Calculated properties

| compound | symmetry | case | expt. | theory | result |
|---|---|---|---|---|---|
| trigonal TiPtSe₂Te₂ | P3̄m1, trigonal | pressure: 3 GPa | - | rev-vdW-DF2 | lattice constant a 3.774 Å; lattice constant c 11.04 Å; density 8.004 g/cm³; mean distance to the nearest neighbour 2.631 Å; shortest distance from Te to its first shell of neighbours 2.653 Å; longest distance from Te to its first shell of neighbours 2.653 Å |
| orthorhombic Al₄P₂AsSb | Pmm2, orthorhombic | +1.5% [001] uniaxial strain | - | GGA-PBEsol | lattice constant a 4.006 Å; lattice constant b 8.021 Å; lattice constant c 5.767 Å; density 3.285 g/cm³; mean distance to the nearest neighbour 2.438 Å; shortest distance from Al to its first shell of neighbours 2.409 Å |
| orthorhombic Nb₂WMoSe₈ | Pmm2, orthorhombic | -2.25% [001] uniaxial strain | - | r2SCAN+D3(BJ) | lattice constant a 3.403 Å; lattice constant b 12.89 Å; lattice constant c 5.724 Å; density 7.254 g/cm³; mean distance to the nearest neighbour 2.536 Å; shortest distance from W to its first shell of neighbours 2.511 Å |
| monoclinic AlScO₃ | C2/m, monoclinic | pressure: 12 GPa | AlScO3 (perovskite, Pnma) at ambient pressure: density 4.28 g/cm³ | GGA-PBE | lattice constant a 13.17 Å; lattice constant b 2.958 Å; lattice constant c 5.636 Å; density 4.120 g/cm³; mean distance to the nearest neighbour 1.906 Å; mean distance from the Al site to its 7 nearest neighbours 2.098 Å |
| monoclinic HgBe₃S₄ | Pm, monoclinic | pressure: 4.5 GPa | - | GGA-PBEsol | lattice constant a 5.876 Å; lattice constant b 3.464 Å; lattice constant c 6.218 Å; density 4.670 g/cm³; mean distance to the nearest neighbour 2.110 Å; mean distance from the Be site to its 4 nearest neighbours 2.105 Å |
| tetragonal RuIn₃ | P4₂/mnm, tetragonal | +1.5% [001] uniaxial strain | unstrained RuIn3 (P42/mnm): a = 7.003, c = 7.247 Å (diffraction) | r²SCAN | lattice constant a 6.999 Å; lattice constant c 7.416 Å; density 8.145 g/cm³; mean distance to the nearest neighbour 2.672 Å; shortest distance from In to its first shell of neighbours 2.643 Å; longest distance from In to its first shell of neighbours 2.798 Å |
| monoclinic FeCo₃P₄O₁₆ | Pm, monoclinic | - | - | PBE+U | lattice constant a 4.868 Å; lattice constant b 5.939 Å; lattice constant c 9.749 Å; β of the conventional cell 90.60 ° |
| orthorhombic NaLaZr₂O₆ | Imm2, orthorhombic | +2% [010] uniaxial strain | - | GGA-PBEsol | lattice constant a 5.771 Å; lattice constant b 8.220 Å; lattice constant c 5.698 Å; density 5.410 g/cm³; mean distance to the nearest neighbour 2.145 Å; shortest distance from Zr to its first shell of neighbours 2.069 Å |
| orthorhombic boron nitride | Fmm2, orthorhombic | -1.2% [100] uniaxial strain | unstrained BN (phase not stated): density 2.25 g/cm³ (ceramic, 0 to 5% porosity) | rev-vdW-DF2 | lattice constant a 2.482 Å; lattice constant b 6.569 Å; lattice constant c 4.356 Å; density 2.321 g/cm³; mean distance to the nearest neighbour 1.440 Å; shortest distance from N to its first shell of neighbours 1.440 Å |
| Sr3LaTaAl3O12 | Amm2 | +1.6% uniaxial strain along [100] | - | GGA-PBEsol | lattice constant a 3.941 Å; lattice constant b 10.79 Å; lattice constant c 10.82 Å; density 6.178 g/cm³; mean distance to the nearest neighbour 2.041 Å; shortest distance from O to its first shell of neighbours 1.869 Å |
| tetragonal KNi₂Se₂ | I4/mmm, tetragonal | - | a = 3.91, c = 13.414 Å (tetragonal ThCr2Si2-type, powder, diffraction) | GGA-PBEsol | lattice constant a 3.872 Å; lattice constant c 12.80 Å; density 5.440 g/cm³; mean distance to the nearest neighbour 2.539 Å; shortest distance from Ni to its first shell of neighbours 2.344 Å; longest distance from Ni to its first shell of neighbours 2.344 Å |
| PbSnSeTe | P4/mmm | +3% biaxial strain in the (001) plane | - | GGA-PBE | lattice constant a 4.616 Å; lattice constant c 6.274 Å; density 6.613 g/cm³; mean distance to the nearest neighbour 3.137 Å; shortest distance from Te to its first shell of neighbours 3.137 Å; longest distance from Te to its first shell of neighbours 3.264 Å |